Calculated properties

PET-OMAD-S (machine-learned potential) predicts that Al$_7$AuLa$_2$ (P4mm, #99) has an E$_f$ of -0.4 eV per atom. r²SCAN gives CdPtAgAu5 (Immm) a density of states within about 0.4 eV of the Fermi energy of 0.306 states/eV per atom, a max. Γ phonon freq. (computed cell) of 162.7 cm^-1 and an E$_{mix}$ (ref. Pt$_2$AgAu$_5$ and Cd$_2$AgAu$_5$, both I4/mmm) of -3.790 meV atom⁻¹. PBEsol gives Ba$_2$O$_6$RuZn (Fm$\bar{3}$m, #225) (-2% uniaxial strain along [111]) (remark: not the ground state; without LO-TO splitting) a highest optical phonon frequency at Γ of 725 cm^-1. SCAN+rVV10 gives TiNBr (titanium nitride bromide) (R$\bar{3}$m, #166) (on the lattice of ZrNBr) a computed minimum direct band gap of 1.459 eV. DD-r²SCANH predicts that Ruddlesden-Popper barium orthostannate (+1.5% uniaxial strain along [100]) has a computed bandgap energy of 5.3 eV. r²SCAN predicts that Al$_3$SnTa$_2$ (Fmmm, #69) has a mass density of 7.160 g/cm3, a ⟨d$_{NN}$⟩ of 2.779 Å, a unit-cell edge length a of 5.635 Å, a length of lattice vector b of 9.511 Å, a c-axis lattice parameter of 9.720 Å and an average nearest-neighbor distance around Sn (CN = 15) of 3.503 Å. HSE06 gives AuCu (I41/amd) a computed bandgap energy of 0.0 eV. r²SCAN gives VW (Cmme) an incompressibility of 253 GPa. B3PW91 predicts that GeSb$_2$Sc$_2$Te$_7$ (P$\bar{3}$m1, #164) has a computed bandgap energy of 1.1 eV. r²SCAN predicts that RbPtO6Br (P312) (on the lattice of RbPtO6I) has a lowest ω$_{opt}$(Γ) (< 0 if imaginary) of 62.23 cm^-1, an average electronic part of the relative permittivity of 5.019 and a mean long-wavelength refractive index of 2.240. rMS-RPBEl gives MoP$_3$V$_2$ (R32, #155) a computed bandgap energy of 0.0 eV. r²SCAN gives Al$_2$Ga$_5$P$_3$Sb$_4$ (R3m, #160) a mean atomic volume of 25 Å³ per atom. PBEsol+D3(BJ) predicts that ordered Mg$_{0.5}$Hg$_{0.5}$Te (I$\bar{4}$2d, #122) has a mean atomic volume of 33 Å³ per atom. r²SCAN+D4 gives O$_3$Sr (Aea2, #41) (+4.5% shear strain between [100] and [010]) (remark: without LO-TO splitting) a highest optical phonon frequency at Γ of 920 cm^-1. LDA predicts that In$_4$N$_5$Ti (I$\bar{4}$m2, #119) has a density of states within about 0.2 eV of the Fermi energy of 0.275 states/eV per atom. PBEsol predicts that Be$_3$Sb$_2$ (beryllium antimonide) (P$\bar{3}$m1, #164) has a mean atomic volume of 17 Å³ per atom. vdW-DF-cx gives SrO (strontium oxide) (Pm$\bar{3}$m, #221) a mean atomic volume of 15 Å³ per atom. Experiment gives SrO (Fm-3m) a volume of 17.18 Å³/atom (diffraction). r²SCAN+rVV10 predicts that AlB$_2$Ga$_2$N$_5$ (Imm2, #44) (at 4 GPa) has a mean atomic volume of 9 Å³ per atom. GFN1-xTB (tight binding) gives LiPd$_7$ (Fm$\bar{3}$m, #225) (remark: without LO-TO splitting) a highest optical phonon frequency at Γ of 254 cm^-1. HSE06 predicts that CaCuNiP$_2$ (I$\bar{4}$m2, #119) has an incompressibility of 117 GPa. HSE06 gives Ir$_2$VW (P4/mmm, #123) a density of states within about 0.2 eV of the Fermi energy of 0.564 states/eV per atom and an average Fermi velocity of 6.585 10⁵ m/s. PBEsol predicts that BaF$_2$ (barium fluoride) (P$\bar{6}$2m, #189) has a lowest ω$_{opt}$(Γ) (< 0 if imaginary) of 42.68 cm^-1, an average electronic part of the relative permittivity of 2.648, a mean long-wavelength refractive index of 1.627 and a signed birefringence (n$_ε$ − n$_ω$) of -0.015. Experimentally, BaF2 (Fm-3m) has an electronic permittivity of 2.09 and a refractive index of 1.47 (at 800 nm). HSE06 gives Co6CuRuAl4 (I4mm) (remark: doubtful: it relaxed to a cell whose proportions differ from the given one's by over 8%) a mean atomic volume of 12 Å³ per atom. PBEsol predicts that hexagonal nickel(II) telluride has a mean atomic volume of 18 Å³ per atom. In the lab, NiTe (P63/mmc) shows a volume of 18.45 Å³/atom (diffraction). PBEsol gives ordered Ga$_{0.6}$Al$_{0.4}$P$_{0.6}$Sb$_{0.4}$ (Imm2, #44) (remark: without LO-TO splitting) a highest optical phonon frequency at Γ of 414 cm^-1. HSE06 predicts that Ga$_2$InP$_3$ (P3m1, #156) (+0.8% biaxial strain in the (0001) plane) has a computed bandgap energy of 1.8 eV. HSE03 predicts that CuHfInPd (F$\bar{4}$3m, #216) (+1.5% biaxial strain in the (110) plane) has a lowest ω$_{opt}$(Γ) (< 0 if imaginary) of 98.66 cm^-1. optB88-vdW gives MgYScPt2 (I-4m2) (+1.5% biaxial strain in the (001) plane, other dimensions held) a computed bandgap energy of 0.0 eV. HSE06 gives Ag$_2$PdY$_3$ (P4/mmm, #123) (at 1.5 GPa) a lowest ω$_{opt}$(Γ) (< 0 if imaginary) of 58.01 cm^-1. HSE12s predicts that GeHf (Cmcm, #63) has a density of states within about 0.2 eV of the Fermi energy of 0.299 states/eV per atom. MACE-MPA-0 (machine-learned potential) gives AsPd$_5$Zn (P4/mmm, #123) an incompressibility of 138 GPa. MACE-MPA-0 (machine-learned potential) gives ordered Mg$_{2.5}$Cd$_{0.5}$Pt$_2$Au (I4/mmm, #139) a mean atomic volume of 17 Å³ per atom.